Sc₃C in R3̄m was studied in HSE06, where its calculated band gap equals 0.00 eV.

Co₃In₂Ge₂ in Immm was studied in PET-OMat-S (machine-learned potential) (remark: without LO-TO splitting), where its highest optical phonon frequency at Γ equals 279 cm⁻¹.

Sr2RhZn in Amm2 was studied in LDA, where its N(E) within ~0.2 eV of EF equals 0.536 states/eV per atom and its Fermi-surface average of vF equals 4.111 10⁵ m/s.

Within optB88-vdW, Ti2Ru in I4/mmm (remark: doubtful: it includes the strain energy of another functional's geometry) is found to have a ΔE relative to P4/mmm of -16.71 meV per atom.

Sr₂HfO₃F₂ in P4/nmm was studied in PBEsol (remark: without LO-TO splitting), where its highest optical phonon frequency at Γ equals 741 cm⁻¹.

Within HSE06, ScSb in P63/mmc (at 0.5 GPa) is found to have a N(E) within ~0.2 eV of EF of 0.146 states/eV per atom.

SiP in R3̄m ((0001) plane strained biaxially by -1%) was studied in BLYP+D3, where its strain energy Es equals 2.468 meV per atom and its mean in-plane stress (negative in compression) equals -1.849 GPa.

Within AM05, HfV₂C₂ in R3̄m is found to have a N(E) within ~0.2 eV of EF of 0.436 states/eV per atom.

Within HSE06, Na2YAuI5Br in P1 is found to have a calculated minimum direct band gap of 3.553 eV.

As measured, MgGeO3 (Pnma) has a bulk modulus of 229 GPa (perovskite). Within MACE-MPA-0 (machine-learned potential), orthorhombic perovskite MgGeO₃ is found to have a K0 of 189 GPa.

Within PBEsol+SOC, MnFe₂Pt₃ in P4/mmm (remark: not the ground state) is found to have a N(E) within ~0.2 eV of EF of 0.956 states/eV per atom, a maximum site-projected spin moment of 3.662 Bohr magnetons and a magnitude of the largest atomic orbital magnetic moment of 0.093 Bohr magnetons.

Within PBE0, BiSAt in P2₁/m (+1.5% uniaxial deformation along [100]) is found to have a calculated band gap of 2.56 eV.

Within PBEsol, CdPb2Sn2Te5 in Imm2 (on the lattice of MgPb2Sn2Te5) is found to have a N(E) within ~0.2 eV of EF of 0.114 states/eV per atom.

NaAgS in P-6m2 was studied in MACE-MPA-0 (machine-learned potential), where its softest optical mode frequency at q = 0 (negative if unstable) equals 79.58 cm⁻¹.

Within HSE06, MgSc₂GeO₆ in P3̄m1 ((0001) plane strained biaxially by +0.8%) is found to have a calculated minimum direct band gap of 0.745 eV.

Within LDA, AgHSe in Aem2 ((100) plane strained biaxially by +3%) is found to have a calculated band gap of 0.71 eV.

Y₂PtAu in Amm2 was studied in HSE06, where its E_f equals -1.16 eV per atom.

Tl2PdCl3Br in Amm2 (+1.6% uniaxial strain along [001]) was studied in PBEsol (remark: without LO-TO splitting), where its highest optical phonon frequency at Γ equals 327 cm⁻¹.

HfTaNbC₃ in Imm2 was studied in LDA, where its N(E) within ~0.2 eV of EF equals 0.300 states/eV per atom.

Within PET-MAD-S 1.6 (machine-learned potential), CsRbK2S2 in P4mm is found to have a softest optical mode frequency at q = 0 (negative if unstable) of 42.01 cm⁻¹.

CuNiGe₃O₈ in Cm ((100) plane strained biaxially by -0.75%) was studied in PBEsol, where its softest optical mode frequency at q = 0 (negative if unstable) equals 150.3 cm⁻¹.

ordered Mg₀.₂Zn₀.₈ in I4/m was studied in r²SCAN+D4, where its volume per atom equals 15.2 Å3/atom.

Rb₄H₃Cl in Pm3̄m was studied in r²SCAN0, where its calculated band gap equals 4.84 eV.

Within rigid-ion Morse (force field), CaTi2O4-type MgAl₂O₄ (-0.5% uniaxial deformation along [001]) is found to have a strain energy Es of 0.213 meV per atom and a uniaxial stress (tension positive) of -1.593 GPa.

HfIrRhSn in I4̄m2 was studied in PET-OMAD-S (machine-learned potential), where its softest optical mode frequency at q = 0 (negative if unstable) equals 112.8 cm⁻¹.

VGa₂F₄ in I4/mmm was studied in HSE06, where its calculated band gap equals 0.00 eV.

Within HSE06, MnFeGa₂ in Fm3̄m (cell parameters taken from MnFeAl₂) (remark: without LO-TO splitting) is found to have a highest optical phonon frequency at Γ of 219 cm⁻¹.

Within LDA, B2 FeSi (at 9 GPa) is found to have a volume per atom of 9.6 Å3/atom.

Within PBEsol, MgSiPBi in I2₁2₁2₁ is found to have an E_f of -0.07 eV per atom.

Experiment gives unstrained PtS (P42/mmc) a volume of 18.36 Å³/atom (diffraction). cooperite (PtS) ((110) plane strained biaxially by -1.6%) was studied in GFN1-xTB (tight binding) (remark: doubtful: it relaxed to a cell whose proportions differ from the given one's by over 8%), where its volume per atom equals 18.6 Å3/atom.

In the lab, unstrained CdO (Fm-3m) shows a volume of 12.94 Å³/atom (diffraction). wurtzite CdO ((101̄0) plane strained biaxially by +1.5%) was studied in HISS, where its volume per atom equals 16.2 Å3/atom.

Within PBEsol, Ag3VTe4 in P-43m (remark: without LO-TO splitting) is found to have a highest optical phonon frequency at Γ of 256 cm⁻¹.